Computed values

MACE-MPA-0 (machine-learned potential) predicts that Hf3ZrO4S2Te2 in P1 has a bulk elastic modulus of 113 GPa.
r²SCAN+rVV10 predicts that the zinc-blende MgO(110) surface (9.6 Å film) has a CBM depth below vacuum of 2.28 eV. Measurements on MgO (rocksalt, Fm-3m) find an electron affinity of 0.85 eV (300 K).
DFT-PBEsol predicts that Ni substituting for Zn in hcp Zn in P63/mmc (1 in 36) has a near-Fermi-level density of states (DOS, window half-width ≈ 0.4 eV) of 0.210 states/eV per atom.
DFT-PBE predicts that the (001) surface of NaBiO2 in P21/m (19.4 Å film) (remark: doubtful: the cells may differ in a second way, such as a distortion that only some of them made, so their differences needn't come from the stated change) has a CBM depth below vacuum of 2.20 eV.
MACE-MPA-0+D3(BJ) (machine-learned potential) predicts that the Ta2O5(010) surface in Cmmm (13.1 Å film) has a surface energy σ of 0.92 J m-2.
DFT-PBE gives the Sr2AuC(001) surface in Cmcm (10.0 Å film) a near-Fermi-level density of states (DOS, window half-width ≈ 0.2 eV) of 1.160 states/eV per atom.
DFT-PBEsol predicts that LaCoAl4 in Pmma has an a-axis length of 7.623 Å, a cell parameter along the b axis of 4.025 Å, a cell parameter along the c axis of 6.924 Å, a crystallographic density D_x of 4.780 g/cm³, an average nearest-neighbor distance ⟨d_NN⟩ of 2.534 Å and a minimum nearest-neighbour distance of 2.292 Å. In experiments on it, a = 7.701, b = 4.082, c = 7.023 Å (diffraction, on the paper's own axes) and the density is 4.61 g/cm³ (orthorhombic).
DFT-PBEsol gives RuB2 in Pmmn a formation energy of -0.31 eV/atom.
HSE06@PBE predicts that the (11-20) surface of Zn2AsI in P3m1 (6.2 Å film) has a calculated energy band gap of 2.53 eV.
vdW-DF2 gives a freestanding sheet of PbO in Pmn21 (2 layers) a CBM depth below vacuum of 2.63 eV.
DFT-r2SCAN predicts that D023 ZrAl3 in I4/mmm has an atomic volume of 17.2 Å^3/atom. As measured, ZrAl3 (I4/mmm) has a volume of 17.26 Å³/atom (diffraction).
DFT-PBE predicts that BaSrCd4P4 in C2/m has a calculated width of the largest electronic gap close to E_F of 0.731 eV and a calculated E_LUMO − E_HOMO of 0.731 eV.